Computed values

According to GGA-PBEsol, Pd$_{10}$S$_{7}$Se (No. 1) (-2% strain applied along the [010] axis) has an average volume per atom of 16 A^3/atom. At the r2SCAN meta-GGA level, MoTi$_{2}$Zn$_{2}$Zr (No. 65) (-3% strain applied along the [001] axis) shows an average volume per atom of 16 A^3/atom. At the GGA-PBEsol level, As$_{2}$FeY$_{6}$ (No. 189) shows an average volume per atom of 23 A^3/atom. According to SevenNet-0+D3(BJ) (machine-learned potential), C$_{13}$H$_{17}$F$_{2}$N$_{5}$O$_{2}$Pt (No. 2) (remark: doubtful: it relaxed to a cell whose proportions differ from the given one's by over 8%) has an average volume per atom of 9 A^3/atom. In the lab, BaTiO3 (Pm-3m) shows a volume of 12.86 Å³/atom (diffraction). According to r2SCAN meta-GGA, cubic barium titanate has an average volume per atom of 13 A^3/atom. According to r2SCAN meta-GGA, LiS$_{2}$Sm (No. 166) has an average volume per atom of 21 A^3/atom. According to GGA-PBEsol, C$_{4}$HfPZr$_{7}$ (No. 160) has an average volume per atom of 17 A^3/atom. According to PET-OMat-S (machine-learned potential), Al$_{2}$NP (No. 160) (external pressure of 2 GPa) has an average volume per atom of 15 A^3/atom. At the PET-OMat-S (machine-learned potential) level, Ag$_{3}$Al$_{3}$Co (No. 160) shows an average volume per atom of 16 A^3/atom. According to GGA-PBEsol, Hg$_{4}$S$_{3}$Se (No. 156) has an average volume per atom of 26 A^3/atom. According to PET-OMAD-S (machine-learned potential), K4NaLiB2P4 (Cm) (at 2 GPa) has an average volume per atom of 23 A^3/atom. According to GGA-PBEsol, Ga$_{2}$NbTa$_{2}$ (No. 127) has an average volume per atom of 16 A^3/atom. According to GFN1-xTB (tight binding), Nb2MoWSe8 (Pm) (+2% biaxial strain in the (001) plane) (remark: doubtful: it relaxed to a cell whose proportions differ from the given one's by over 8%) has an average volume per atom of 19 A^3/atom. According to GGA-PBEsol, Mg4CdHgS6 (P2/m) has an average volume per atom of 18 A^3/atom. According to DFT-LDA, HgPb$_{3}$Te$_{4}$ (No. 123) has an average volume per atom of 31 A^3/atom. At the DFT-LDA level, KO$_{2}$Y (No. 194) (external pressure of 10 GPa) shows an average volume per atom of 14 A^3/atom. According to r2SCAN meta-GGA, Ag$_{2}$GeSe$_{3}$TeZn (No. 8) has an average volume per atom of 26 A^3/atom. At the rVV10 level, S$_{6}$Te$_{2}$W$_{3}$Zr (No. 44) shows an average volume per atom of 22 A^3/atom. At the MACE-MPA-0 (machine-learned potential) level, CuF$_{4}$Ge (No. 15) (external pressure of 3 GPa) shows an average volume per atom of 13 A^3/atom. Measurements on TiS (R-3m) at ambient pressure find a volume of 14.86 Å³/atom (diffraction). At the HSE06 hybrid DFT level, titanium monosulfide (TiS) (No. 187) (external pressure of 8 GPa) shows an average volume per atom of 14 A^3/atom. In experiments on unstrained MgTe (P63mc), the volume is 33.00 Å³/atom (diffraction). At the r2SCAN meta-GGA level, magnesium telluride (MgTe) (No. 136) (-0.5% strain applied along the [100] axis) shows an average volume per atom of 35 A^3/atom. According to r2SCAN meta-GGA, Cs2PbHgCl6 (Fm-3m) (-3.6% uniaxial strain along [111]) has an average volume per atom of 33 A^3/atom. According to PET-OMat-S (machine-learned potential), RuSb$_{2}$U (No. 129) has an average volume per atom of 22 A^3/atom. According to PET-OMat-S (machine-learned potential), Ge$_{4}$HfPt$_{4}$Zr$_{2}$ (No. 71) (external pressure of 2 GPa) has an average volume per atom of 17 A^3/atom.